Q: What does r²SCAN give for LaCoGe2Si in I4mm?
A: The density is 6.862 g/cm³, the mean distance to the nearest neighbour is 2.459 Å, the lattice constant a is 4.306 Å, the lattice constant c is 9.688 Å and the mean distance from Co to its 5 nearest neighbours is 2.339 Å.

Q: What does SCAN give for SrIr2B2 in Fddd?
A: The density of states within about 0.4 eV of the Fermi level is 0.183 states/eV per atom.

Q: What does GGA-PBEsol give for GePbC in I4_1md?
A: The calculated band gap is 0.00 eV.

Q: What does r²SCAN give for Ti2Ru3Sb2 in R3m?
A: The volume is 16.8 Å³/atom.

Q: What does GGA-PBEsol give for LaFeC2 in Cc?
A: The volume is 13.2 Å³/atom.

Task: estimate the DFT-LDA result for CsCl-type RhIn in Pm-3m.
Answer: density of states within about 0.4 eV of the Fermi level 0.502 states/eV per atom

Task: estimate the GGA-PBEsol result for LaI3 in P6_3/m.
Answer: formation energy -1.78 eV/atom
As measured, LaI3 (orthorhombic, Cmcm) has a formation enthalpy of -700 kJ/mol.

Q: What does AM05 give for Cu2As2SeS in P2_1/c ((2,2) superlattice)?
A: The density of states within about 0.4 eV of the Fermi level is 0.102 states/eV per atom.

Task: estimate the GGA-PBEsol result for CaIrO3-type MgGeO3.
Answer: mean electron effective mass 0.28 m_e

Task: estimate the GGA-PBEsol result for FeCo2Ga in Fm-3m.
Answer: volume 11.2 Å³/atom
As measured, it has a volume of 11.80 Å³/atom (diffraction).

Q: What does OFR2 give for Cu3Ir in P6_3/mmc (remark: doubtful: it includes the strain energy of another functional's geometry)?
A: The formation energy is 0.15 eV/atom.

Task: estimate the r²SCAN result for BaMg2Sb2 in I4/mmm.
Answer: volume 31.0 Å³/atom
Measurements on BaMg2Sb2 (P-3m1) find a volume of 31.92 Å³/atom (diffraction).

Task: estimate the AM05 result for TaNi in Pmma.
Answer: formation energy -0.18 eV/atom

Task: estimate the DFT-LDA result for ZnSbP in R3m.
Answer: formation energy 0.21 eV/atom

Task: estimate the BLYP result for Ti2CdAu in P2_1/m ((4,4) superlattice).
Answer: density of states within about 0.4 eV of the Fermi level 0.821 states/eV per atom

Task: estimate the PET-OMAD-S (machine-learned potential) result for Zr2TeSe in Pmc2_1 ((1,1) superlattice).
Answer: bulk modulus 97 GPa

Task: estimate the GGA-PBEsol result for ScBi in P6_3/mmc.
Answer: calculated band gap 0.00 eV

Q: What does GGA-PBEsol give for LaCuSi in P6_3/mmc?
A: The elastic constant C33 is 104.8 GPa, the elastic constant C44 is 50.72 GPa, the Poisson's ratio (Hill average) is 0.283, the longitudinal speed of sound in a polycrystal is 4.918 km/s, the transverse speed of sound in a polycrystal is 2.704 km/s and the elastic Debye temperature is 326.7 K.

Q: What does PET-OMAD-S (machine-learned potential) give for MgAgAs in P4/nmm?
A: The volume is 18.6 Å³/atom.
Measurements on MgAgAs (F-43m) find a volume of 20.25 Å³/atom (diffraction).

Task: estimate the GGA-PBEsol result for SiGeO4 in P222_1 ((2,2) superlattice) (remark: doubtful).
Answer: hole mass (harmonic mean over directions) 3.606 m_e

Task: estimate the HSE result for Ag4InGa in C2/m ((2,2) superlattice).
Answer: volume 18.2 Å³/atom

Q: What does OFR2 give for Zr2InAl in Cmmm?
A: The reflectance at 589 nm is 47.59 %, the refractive index at 589 nm is 3.081, the extinction coefficient at 589 nm is 2.619, the refractive index at 193 nm is 1.492 and the extinction coefficient at 193 nm is 2.868.

Task: estimate the GGA-PBEsol result for ScHf2As in Cmcm.
Answer: volume 19.9 Å³/atom

Q: What does mTASK give for an ultrathin sheet of Ge2SeTe (remark: doubtful)?
A: The ionization energy is 4.00 eV.